DFT results

compound  symmetry  functional  result  measured
Mo5Ge3  P63/mcm  DFT (LDA)  lattice constant a 7.329 Å; unit-cell parameter c 5.055 Å  -
ThCr2Si2-type BaPd2As2  -  DFT-PBE  lattice constant a 4.527 Å; unit-cell parameter c 10.592 Å  a = 4.489, c = 10.322 Å (ThCr2Si2-type tetragonal, single crystal, 300 K, powder X-ray diffraction)
Ba2GaSe4  P21/c  r²SCAN0  lattice constant a 13.277 Å; lattice parameter b 6.461 Å; unit-cell parameter c 20.844 Å; β angle 104.26 degrees  a = 13.239, b = 6.431, c = 20.643 Å (single crystal, single-crystal X-ray diffraction, on the paper's own axes)
CsCl-type CsAu  Pm-3m  r²SCANh  lattice constant a 4.289 Å  a = 4.262 Å (diffraction)
monoclinic lanthanum vanadate  -  r²SCANh  lattice constant a 6.712 Å; lattice parameter b 7.276 Å; unit-cell parameter c 8.387 Å; β angle 125.73 degrees  b = 7.283 Å (powder XRD at ambient pressure, on the paper's own axes)
dichromium nitride  P-31m  DFT-PBE  lattice constant a 4.777 Å; unit-cell parameter c 4.457 Å  a = 4.76, c = 4.438 Å (hexagonal)
La3Si2  P4/mbm  SCAN  lattice constant a 7.935 Å; unit-cell parameter c 4.456 Å  a = 7.87, c = 4.5 Å
gamma-CuI  F-43m  revTPSS  lattice constant a 5.996 Å  a = 6.05 Å
BiVO2(SeO3)2  P21/c  SCAN  lattice constant a 6.814 Å; lattice parameter b 7.118 Å; unit-cell parameter c 27.232 Å; β angle 90.30 degrees  -
half-Heusler LuPtBi  -  BLYP  lattice constant a 6.799 Å  a = 6.58 Å (half-Heusler (MgAgAs type), single crystal, X-ray diffraction)
B2 YIr  Pm-3m  r²SCAN+rVV10  lattice constant a 3.404 Å  a = 3.4 Å
Cs2NaBiCl6  Fm-3m  AM05  lattice constant a 10.986 Å  a = 10.839 Å (cubic double perovskite, single crystal, 300 K, X-ray diffraction)